First-principles data

NbRu2Ag (P4/mmm) | PET-OMat-S (machine-learned potential) | shear modulus (VRH average): 99.31 GPa | aggregate Young's modulus Y (VRH): 258.0 GPa | single-crystal elastic constant C11: 303.7 GPa | single-crystal elastic constant C12: 134.4 GPa | single-crystal elastic constant C13: 191.0 GPa | single-crystal elastic constant C33: 292.1 GPa
ordered Sr0.5Ca0.5Ni4Sn2 (I422) | SevenNet-0 (machine-learned potential) | E_f: -0.35 eV/atom
delafossite ScCuO2 (R-3m) | DFT (r2SCAN) | CBM effective mass: 0.70 m_0
alpha-NbPd3 | mBEEF | average volume per atom: 15.0 Å³/atom [experimental value: volume 14.90 Å³/atom (diffraction)]
As2Te5 (C2/m), -1% biaxial strain in the (100) plane | HSE06+D3(BJ) | DOS near EF (about ±0.2 eV): 0.032 states/eV per atom
RbSmO2 (R-3m), -1.5% uniaxial strain along [0001] | DFT-PBEsol | calculated electronic band gap: 0.00 eV
chalcopyrite-type CuPN2, (001)-plane biaxial strain: -2.4% | DFT-PBEsol | average volume per atom: 9.3 Å³/atom
RbCuC2 (P42/mmc) | DFT (LDA) | average volume per atom: 22.8 Å³/atom [experimental value: volume 25.13 Å³/atom (diffraction)]
Ca2NiO3F (P4/nmm) | DFT (LDA) | DOS near EF (about ±0.4 eV): 0.325 states/eV per atom | DOS spin polarization near EF: 7.14 % | largest local spin magnetic moment μ_spin: 0.604 Bohr magnetons
KInF3 (R3) | DFT (LDA) | calculated electronic band gap: 2.67 eV
Hg3RbK2Bi2 (P3m1) | mBEEF | DOS near EF (about ±0.2 eV): 0.333 states/eV per atom
SiTe2 (silicon ditelluride) (P63/mmc) | r²SCAN+rVV10 | average volume per atom: 26.2 Å³/atom